When AlHg₆AgTe₈ (P4̄2m) is calculated with r2SCAN+rVV10, the formation enthalpy is -0.2 eV per atom.
When AlIn₂MnO₆ (P6̄m2) is calculated with r2SCAN, the net magnetic moment per magnetic atom with unconstrained spin directions is 0.00 μ_B.
We ran r2SCAN on Y3MnC4 (Immm) and found that its B_0 is 114 GPa.
We ran r2SCAN+rVV10 on Mg₂BN₂F (R3̄m) and found that its formation enthalpy is -1.8 eV per atom.
We ran G0W0@HSE06 on FeVO3 (R32) (start: HSE06) and found that its QP energy gap E_g from HSE06-based G0W0 is 1.43 eV, its minimum spin-conserving direct band gap (HSE06+G0W0) is 1.61 eV, its CBM spin splitting ΔE_CBM (G₀W₀/HSE06) is 1.68 eV and its splitting between majority- and minority-spin valence band edges in HSE06-based G0W0 is 1.86 eV.
When Mn3Hg (P-4m2) is calculated with r2SCAN, the net spin moment is 0.0 Bohr magnetons per atom.
We ran r2SCAN on Li4Si3(BF4)4F12 (I-43m) and found that its average volume per atom is 14 Å^3/atom.
We ran r2SCAN on Ga₃Ca₃As₄ (P2/m) and found that its density is 4.39 g/cm³, its energy relative to the most stable decomposition products is 21 meV atom⁻¹ and its cohesive energy (E_coh) is 3.56 eV per atom.
We ran r2SCAN on LaNbO (P4/nmm) and found that its density is 7.83 g/cm³, its energy relative to the most stable decomposition products is 75 meV atom⁻¹, its cohesive energy (E_coh) is 6.37 eV per atom and its DOS(E_F) is 0.76 per eV per atom.
When NiIn2Sb3 (C2/c) is calculated with r2SCAN, the formation enthalpy is -0.1 eV per atom.
When GaIn₂Mg (R3m) is calculated with r2SCAN, the average volume per atom is 24 Å^3/atom.
When Ti₅Zr₃Fe₃Li₄Na₉O₂₇ (P3) is calculated with r2SCAN, the B_0 is 105 GPa.
When the (101̄3) surface of AlZnAu₄Sc₂ (P3̄m1) is calculated with r2SCAN, the surface formation energy is 1.4 J m⁻².
We ran r2SCAN on Sc2Zr (Cmcm) and found that its average volume per atom is 24 Å^3/atom.
We ran r2SCAN on VBaC (Cm) and found that its computed energy band gap is 0.0 eV.
Experimentally, Cs2S (Pnma) has a volume of 39.93 Å³/atom (diffraction). We ran r2SCAN+rVV10 on Cs2S (P63/mmc) and found that its average volume per atom is 44 Å^3/atom.